Calculated properties

crystal, symmetry, case, experiment, functional, result
tetragonal Ga4Co3V, "P4/mmm, no. 123", -, -, HISS, D(E) averaged from about 0.2 eV below to about 0.2 eV above EF 0.241 states/eV per atom
TeO3, R-3c, +0.8% uniaxial strain along [0001], unstrained TeO3 (R-3c): volume 11.27 Å³/atom (diffraction), r²SCAN+D3(BJ), V/N 11.3 Å³ per atom